Calculated properties

Q: What does r2SCAN+rVV10 give for tetragonal γ-lithium aluminium oxide?
A: The cohesive energy is 5.75 eV per atom.

Task: estimate the r2SCAN+rVV10 result for cubic Laves phase GdAl2.
Answer: volume 20 Å³ per atom

Q: What does PBE0 give for LuRh2 Laves phase?
A: The formation energy is -0.9 eV per atom.

Q: What does vdW-DF2 give for cobalt diphosphide (CoP2) (P21/c)?
A: The volume is 15 Å³ per atom.

Q: What does r2SCAN+rVV10 give for rhombohedral BiFeO3 (R3c)?
A: The spin moment of Fe is 3.74 μB.
Experimentally, it has an ordered moment of 3.8 μB (for Fe, approximate).

Task: estimate the BEEF-vdW, with its ensemble's spread result for titanium(II) bromide (TiBr2) (P-3m1).
Answer: formation energy -1.1 eV per atom
Experiment gives TiBr2 (P-3m1) a formation enthalpy of -402 kJ/mol (298.15 K).

Task: estimate the revTPSS result for P1 Rb1 Se6 (Pca21).
Answer: volume 30 Å³ per atom
Experiment gives it a volume of 28.92 Å³/atom (293 K, diffraction).

Task: estimate the r2SCAN+rVV10, corrected for spin-orbit coupling result for Rh2VSn (I4/mmm).
Answer: formation energy -0.5 eV per atom

Q: What does r2SCAN0 give for NaCl-type potassium bromide?
A: The bulk modulus is 16 GPa.
Measurements on it find a bulk modulus of 14.64 GPa (rocksalt, 298 K, isothermal, from compiled elastic constants).

Task: estimate the hybrid DFT (HSE06) result for europium(III) vanadate (EuVO4) (I41/amd) (on the r2SCAN structure).
Answer: theoretical least direct gap 3.43 eV

Task: estimate the PBE0 result for lanthanum zirconium oxide pyrochlore.
Answer: isotropic shear modulus 92.1 GPa, isotropic Young's modulus 235 GPa, isotropic Poisson's ratio 0.273, elastic constant C11 288 GPa, elastic constant C12 114 GPa and elastic constant C13 114 GPa
In experiments on it, the shear modulus is 94.2 GPa (pyrochlore, ceramic, 298 K, fully dense value, ultrasonic pulse-echo), the Young's modulus is 236.2 GPa (polycrystal, 95.5% dense, pulse-echo) and the Poisson's ratio is 0.268 (pyrochlore, 298 K, ultrasonic pulse-echo).

Task: estimate the vdW-DF3-opt2 result for half-Heusler LaPdBi.
Answer: isotropic shear modulus 33.6 GPa, isotropic Young's modulus 87.9 GPa, isotropic Poisson's ratio 0.307, elastic constant C11 132 GPa, elastic constant C12 47.6 GPa and elastic constant C13 47.6 GPa
Experimentally, it has a Young's modulus of 83 GPa (half-Heusler, polycrystal, PEM).